Q: What does PET-OMat-S (machine-learned potential) give for orthorhombic ScGe2 (scandium digermanide) in Cmcm (+2% equibiaxial strain in (001))?
A: The atomic volume is 19 Å³ per atom.

Task: estimate the GFN1-xTB (tight binding) result for GaAl2BAs4 in Amm2.
Answer: atomic volume 20 Å³ per atom

Task: estimate the PBEsol result for monoclinic Ca4 O7 Se1 Sn2 in Pm (remark: without LO-TO splitting).
Answer: highest-frequency Γ mode without LO–TO splitting 585 cm⁻¹

Task: estimate the PBEsol result for hexagonal Ru-Pt compound Ru7Pt in P-6m2 (remark: without LO-TO splitting).
Answer: highest-frequency Γ mode without LO–TO splitting 273 cm⁻¹

Q: What does r2SCAN+D3(BJ)-ATM+SOC give for tetragonal copper indium gallium telluride Cu2InGaTe4 in I-42m (+0.5% equibiaxial strain in (001)) (remark: doubtful: the gap is so narrow that the bands may be crossed or inverted)?
A: The calculated minimum vertical band gap is 0.146 eV.
In the lab, Cu2InGaTe4 (alloy, I-42d) shows a band gap of 1.27 eV (film, optical absorption).

Q: What does LDA give for cubic beryllium selenide BeSe2 in Pa-3?
A: The signed birefringence (nε − nω) is 0.000.

Q: What does PBEsol+DMFT give for W3Rh in Pm-3m?
A: The calculated band gap Eg is 0.0 eV.

Q: What does LDA give for Cs4SiGeS6 in Cm (at 4 GPa)?
A: The calculated minimum vertical band gap is 2.508 eV.